| formula | symmetry | system | theory | remark | result | measured |
|---|---|---|---|---|---|---|
| rhombohedral Cd5Zn2Se7 | R3m, No. 160 | (0001) biaxial strain, ε = +0.5% | Stillinger-Weber (force field) | - | E_strain 0.498 meV atom⁻¹; mean biaxial stress (tension positive) 0.609 GPa | - |
| tetragonal Ti2RuNiBi2 | I-42d, No. 122 | (001) biaxial strain, ε = +1.6% | HSE06 hybrid DFT | - | calculated minimum direct band gap 0.802 eV; orientationally averaged effective hole mass (harmonic average) 0.560 m₀; E_strain 6.830 meV atom⁻¹; mean biaxial stress (tension positive) 3.529 GPa | - |
| h-WO3 | P6/mmm, No. 191 | [1-100]–[0001] shear strain: +2.25% | HSE06 hybrid DFT | doubtful | orientationally averaged effective hole mass (harmonic average) 1.738 m₀ | - |
| Li9NSe3 | Pm-3m | - | MACE-MPA-0+D3(BJ) (machine-learned potential) | without LO-TO splitting | maximum zone-center phonon frequency (no LO-TO splitting) 566 cm⁻¹ | - |
| tetragonal Cu2SiSTe2 | I4mm, No. 107 | - | PET-OMat-S (machine-learned potential) | - | formation energy 0.0 eV/atom | - |
| InTe-II | - | at 1.5 GPa | PET-MAD-S 1.6 (machine-learned potential) | - | Hill shear modulus 17.50 GPa; VRH Young's modulus 46.36 GPa; elastic tensor component C11 85.71 GPa; elastic tensor component C12 23.21 GPa; elastic tensor component C44 11.62 GPa; polycrystalline Poisson's ratio ν (Hill average) 0.325 | - |
| hexagonal CoNi5 | P-62m, No. 189 | - | PBEsol+SOC | - | average DOS within approximately ±0.2 eV of the Fermi level 1.529 states/eV per atom; maximum local spin moment 1.770 μB; largest magnitude of the atomic orbital moment μL 0.072 μB | - |
| monoclinic GaSbO4 | P2/c, No. 13 | - | r2SCAN meta-GGA | - | optical transition energy (median) 9.983 eV | - |
| cubic La6GdSe8 | Fm-3m, No. 225 | (001) biaxial strain, ε = -1.2% | HSE06 hybrid DFT | - | calculated Eg 0.0 eV | - |
| trigonal NbHfSTe3 | P3m1, No. 156 | - | r²SCAN+rVV10 | - | formation energy -0.9 eV/atom | - |
| hexagonal MnCo3 | P63/mmc, No. 194 | - | r2SCAN meta-GGA | - | average DOS within approximately ±0.2 eV of the Fermi level 0.884 states/eV per atom; spin polarization ratio near the Fermi energy -67.40 %; maximum local spin moment 3.482 μB | Co0.75Mn0.25 (alloy, Fm-3m): ordered moment 0.6 μB (for Co, average moment) |
| GeSi5N8 | F-43m | - | AM05 | doubtful: it includes the strain energy of another functional's geometry | formation energy -0.9 eV/atom | - |
| PtMoSe4 | C2/m | - | MACE-MPA-0 (machine-learned potential) | doubtful: it includes the strain energy of another functional's geometry | formation energy -0.3 eV/atom | - |
| Ca2ZnSn2 | C2/m | - | SG4 | - | formation energy -0.6 eV/atom | - |
| tetragonal FeCo4Ga5 | P4/mmm, No. 123 | - | SevenNet-l3i5 (machine-learned potential) | - | Hill shear modulus 56.66 GPa; VRH Young's modulus 153.1 GPa; elastic tensor component C11 216.1 GPa; elastic tensor component C12 150.2 GPa; elastic tensor component C13 148.3 GPa; elastic tensor component C33 215.1 GPa | - |
| orthorhombic SrMg2Cd6 | Immm, No. 71 | - | MACE-MPA-0 (machine-learned potential) | without LO-TO splitting | maximum zone-center phonon frequency (no LO-TO splitting) 177 cm⁻¹ | - |
| tetragonal Sr4CuAuAs2 | P4/mmm, No. 123 | - | MACE-MPA-0 (machine-learned potential) | - | Hill shear modulus 18.69 GPa; VRH Young's modulus 47.37 GPa; elastic tensor component C11 57.50 GPa; elastic tensor component C12 28.97 GPa; elastic tensor component C13 15.46 GPa; elastic tensor component C33 70.52 GPa | - |
| orthorhombic Ca2SnO4 | Pbam, No. 55 | (010) biaxial strain, ε = +1.5% | HSE06 hybrid DFT | - | calculated Eg 4.3 eV | unstrained Ca2SnO4 (Pbam): band gap 5.05 eV |
| tetragonal CoMn3 | P4/nmm, No. 129 | - | HISS | doubtful: the cells may be in different spin or electronic states, so their differences needn't come from the stated change | average DOS within approximately ±0.2 eV of the Fermi level 0.297 states/eV per atom; spin polarization ratio near the Fermi energy -40.15 % | - |
| hexagonal K3Ni2ZnF9 | P63/mmc, No. 194 | - | PBE+U | - | lattice parameter along the a axis 5.838 Å; lattice parameter c 14.44 Å | - |
| orthorhombic LaZnGa2 | Cmcm, No. 63 | - | DFT (PBEsol) | - | ρ_calc 7.069 g cm⁻³; mean distance to the closest neighbouring atom 2.714 Å; lattice parameter along the a axis 4.499 Å; length of lattice vector b 10.61 Å; lattice parameter c 6.766 Å; La-site bond length averaged over the 17 nearest neighbours 3.367 Å | - |
| rhombohedral MgSnF6 | R-3, No. 148 | - | HSE06 hybrid DFT | - | elastic tensor component C33 74.51 GPa; elastic tensor component C44 34.51 GPa; longitudinal wave velocity of the polycrystalline aggregate 3.826 km s⁻¹; transverse sound velocity vt of the polycrystalline aggregate 2.749 km s⁻¹; Debye temperature from elastic constants 362.8 K | - |
| bcc Fe | Im-3m | -1.6% uniaxial strain along [111] | PET-OMat-S (machine-learned potential) | - | V/N 11 Å3/atom | unstrained Fe (Im-3m): volume 11.77 Å³/atom (300 K, diffraction) |
| Mo4Rh8Co3Ru | Cm | - | r²SCAN+rVV10 | - | magnetic moment 0.3 μB/atom | - |